Calculated properties

InGaSb2 [P3m1] by PET-OMAD-S (machine-learned potential) (remark: without LO-TO splitting) => highest-frequency Γ mode without LO–TO splitting 197 cm-1
Hg2SnGeAs4 [I-42m] by HSEsol => computed band gap 0.0 eV
BaGaAlS4 [P4/nbm] by BLYP => E_f -1.4 eV per atom
ordered Cs₀.₇₅Rb₁.₂₅Te [Pm] by PET-OMat-S+D3(BJ) (machine-learned potential) => Γ-point frequency of the computational cell's topmost phonon branch 98.23 cm-1, ΔE_mix vs. Pnma Cs₂Te and Pnma Rb₂Te 11.70 meV atom⁻¹
B4NP2As [Pmm2] by PET-OMAD-S (machine-learned potential) (remark: without LO-TO splitting) => highest-frequency Γ mode without LO–TO splitting 878 cm-1
Au₂CuIn₆Pd₃ [R-3] by r2SCAN+D3(BJ)+SOC => atomic volume 20 Å³/atom
InK₂O₄Sc [P2/m] by DFT (LDA) => average electron effective mass 0.37 mₑ
alpha-BeO, shear strain of +1.8% between the [0001] and [1-100] directions by HSE06+BSE => E_b (lowest direct exciton) 0.688 eV, energy of the lowest optically active exciton 8.799 eV, BSE refractive index at 589 nm 1.809; vs experimental value: unstrained BeO (hexagonal, P63mc): refractive index = 1.719 (293 K); unstrained BeO (wurtzite, P63mc): exciton binding energy = 175 meV
CGdSn [P4/nmm], using the GdSnO cell parameters by DFT-PBEsol (remark: without LO-TO splitting) => highest-frequency Γ mode without LO–TO splitting 444 cm-1
Ru₂WZn [Fm-3m] by vdW-DF-cx => average DOS within approximately ±0.2 eV of the Fermi level 0.155 states/eV per atom, ⟨v_F⟩ 5.157 10⁵ m/s
FeSb₂ [I4/mcm] by DFT-r2SCAN (remark: without LO-TO splitting) => highest-frequency Γ mode without LO–TO splitting 144 cm-1; vs experimental value: FeSb2 (orthorhombic Pnnm): highest zone-centre phonon = 276.9 cm⁻¹ (single crystal, 5 K, infrared reflectance)
Hf₃S₆Se₄Zr₂ [P3m1], 2 GPa by r2SCAN+D3(BJ) => volume change -5.137 %
YB2 [I4/mmm] by HSE03 => computed band gap 0.0 eV; vs experimental value: YB2 (phase not stated): band gap = 0 eV (metallic, no gap)
2H-AlP, +1.6% equibiaxial strain in (0001) by DFT-r2SCAN => lattice strain Δd/d_0 of the (0001) planes -0.722 %
CaPbZn [P6₃mc], 0.5 GPa by DFT-HSE06 => average DOS within approximately ±0.2 eV of the Fermi level 0.084 states/eV per atom
InNi₃ [P6₃/mmc], +3% equibiaxial strain in (11-20) by DFT-r2SCAN => total magnetic moment per atom 0.2 μB/atom